{"formula": "NaYbSe2", "sg": "R-3m", "measured": "a = 4.057 Å (single crystal, 298 K, single-crystal X-ray diffraction)", "xc": "GGA-PBE", "lattice constant a [Å]": 4.079, "lattice constant c [Å]": 20.99, "density [g/cm³]": 5.833, "mean distance to the nearest neighbour [Å]": 2.886, "shortest distance from Yb to its first shell of neighbours [Å]": 2.836, "longest distance from Yb to its first shell of neighbours [Å]": 2.836}
{"formula": "Ba2ZrNbO6", "sg": "P4/mmm", "xc": "GGA-PBEsol", "lattice constant a [Å]": 4.125, "lattice constant c [Å]": 8.266, "density [g/cm³]": 6.550, "mean distance to the nearest neighbour [Å]": 2.218, "shortest distance from Zr to its first shell of neighbours [Å]": 2.062, "longest distance from Zr to its first shell of neighbours [Å]": 2.116}
{"formula": "WV3SeTe7", "sg": "Pm", "case": "+1% biaxial strain in the (001) plane", "xc": "r2SCAN+rVV10", "lattice constant a [Å]": 6.404, "lattice constant b [Å]": 3.486, "lattice constant c [Å]": 13.17, "density [g/cm³]": 7.390, "mean distance to the nearest neighbour [Å]": 2.658, "shortest distance from Te to its first shell of neighbours [Å]": 2.628}
{"formula": "CaMgHfGe2", "sg": "Cmmm", "case": "under biaxial strain of +1% in the (001) plane", "xc": "GGA-PBEsol", "lattice constant a [Å]": 9.883, "lattice constant b [Å]": 10.39, "lattice constant c [Å]": 3.999, "density [g/cm³]": 6.278, "mean distance to the nearest neighbour [Å]": 2.726, "shortest distance from Ca to its first shell of neighbours [Å]": 2.920}
{"formula": "MgPbGe2N4", "sg": "Cm", "case": "at 2 gigapascals", "xc": "GGA-PBE", "lattice constant a [Å]": 9.190, "lattice constant b [Å]": 5.636, "lattice constant c [Å]": 5.231, "density [g/cm³]": 6.391, "mean distance to the nearest neighbour [Å]": 1.936, "shortest distance from N to its first shell of neighbours [Å]": 1.829}
{"formula": "AgNO2 (silver nitrite)", "sg": "Imm2", "measured": "a = 3.528, b = 6.172, c = 5.181 Å (diffraction, on the paper's own axes), density = 4.45 g/cm³ (293 K)", "xc": "r2SCAN+D3(BJ)", "lattice constant a [Å]": 3.202, "lattice constant b [Å]": 6.358, "lattice constant c [Å]": 5.120, "density [g/cm³]": 4.902, "mean distance to the nearest neighbour [Å]": 1.503}
{"formula": "TiN (titanium nitride)", "case": "uniaxially strained by -1.2% along [111]", "measured": "unstrained TiN (cubic, Fm-3m): density = 5.44 g/cm³ (theoretical density); unstrained TiN (fcc, Fm-3m): a = 4.24 Å (bulk)", "xc": "GGA-PBE", "lattice constant a [Å]": 4.239, "density [g/cm³]": 5.396, "mean distance to the nearest neighbour [Å]": 2.120, "shortest distance from Ti to its first shell of neighbours [Å]": 2.120, "longest distance from Ti to its first shell of neighbours [Å]": 2.120, "mean transverse strain [%]": 0.307}
{"formula": "ordered FeS0.5Se0.5", "sg": "P4/nmm", "case": "under biaxial strain of +1.5% in the (001) plane", "xc": "rev-vdW-DF2", "remark": "doubtful", "lattice constant a [Å]": 3.654, "lattice constant c [Å]": 10.30, "density [g/cm³]": 5.378, "mean distance to the nearest neighbour [Å]": 2.239, "shortest distance from S to its first shell of neighbours [Å]": 2.178, "longest distance from S to its first shell of neighbours [Å]": 2.178}
{"formula": "Li3Ag3PAs", "sg": "P3m1", "xc": "GGA-PBEsol", "lattice constant a [Å]": 4.387, "lattice constant c [Å]": 7.816, "density [g/cm³]": 5.740, "mean distance to the nearest neighbour [Å]": 2.567, "shortest distance from Ag to its first shell of neighbours [Å]": 2.535, "longest distance from Ag to its first shell of neighbours [Å]": 2.948}
{"formula": "W2S3Se", "case": "sheet, +0.5% uniaxial strain along a shortest lattice vector", "xc": "GGA-PBEsol", "lattice constant a [Å]": 3.193, "lattice constant b [Å]": 5.492, "mean distance to the nearest neighbour [Å]": 2.418, "height between the outermost atoms [Å]": 3.286, "shortest distance from W to its first shell of neighbours [Å]": 2.391, "longest distance from W to its first shell of neighbours [Å]": 2.525}
{"formula": "PbAl2ZrO6", "sg": "R32", "xc": "r²SCAN", "lattice constant a [Å]": 5.296, "lattice constant c [Å]": 12.91, "density [g/cm³]": 7.121, "mean distance to the nearest neighbour [Å]": 1.972}
{"formula": "zinc-blende beryllium selenide", "measured": "a = 5.139 Å (sphalerite, 298 K), density = 4.315 g/cm³ (sphalerite)", "xc": "GGA-PBE", "lattice constant a [Å]": 5.173, "density [g/cm³]": 4.221, "mean distance to the nearest neighbour [Å]": 2.240}